DFT results

We ran HSE on Ce3UB3C5 (Pmm2) (remark: doubtful: it includes the strain energy of another functional's geometry) and found that its ΔEf is -0.45 eV per atom.
When Sn2Ge2S3Se5 (#156) is calculated with HSE06+D3(BJ), the computed largest gap near EF is 0.495 eV and the computed HOMO-LUMO gap is 0.495 eV.
We ran GGA-PBEsol on a (10-10)-oriented Mo2CoNi2Si4 surface (#164) (film thickness 13.0 Å) and found that its specific surface energy is 2.00 J/m^2.
When O substituting for N (next to 2 Hf, 2 Ta and 2 Zr) in HfZr3Ta2N6 (Cm) (1 in 18) is calculated with GGA-PBEsol, the electronic density of states near the Fermi level (within about 0.4 eV) is 0.343 states/eV per atom.
We ran GGA-PBEsol on FeNi4Zn3 (P4/mmm) and found that its unit-cell edge length a is 2.597 angstrom and its c-axis lattice parameter is 13.40 angstrom.
When a free-standing 2D crystal of zirconium(IV) sulfide (#166) (3L) is calculated with HSE06+D3, the computed Eg is 1.88 eV. As measured, bulk ZrS2 (1T, P-3m1) has a band gap of 1.7 eV.
We ran GGA-PBEsol on Ag2SnTiS4 (Pmn21) and found that its compression modulus is 41 GPa.
We ran GGA-PBEsol on a (1 0 0)-oriented Li4CuNBr2 surface (#71) (film thickness 3.6 Å) and found that its electron affinity (EA) is 2.87 eV.
When a neutral Hf vacancy in HfZrRuRh (F-43m) (32-atom cell) is calculated with r²SCAN, the electronic density of states near the Fermi level (within about 0.4 eV) is 0.633 states/eV per atom.
We ran r2SCAN+SOC on BaRh2Si9 (#2) and found that its computed HOMO-LUMO gap is 0.128 eV.
When a neutral Te-on-Se antisite (3-fold site) in Ge3SSeTe (P1) (36-atom cell, from the pure elements) is calculated with r²SCAN, the ΔEf is 0.33 eV.
When MgPtPdAl (#216) is calculated with r2SCAN+SOC, the electronic density of states near the Fermi level (within about 0.2 eV) is 0.366 states/eV per atom and the mean carrier speed at the Fermi energy is 8.754 10⁵ m/s.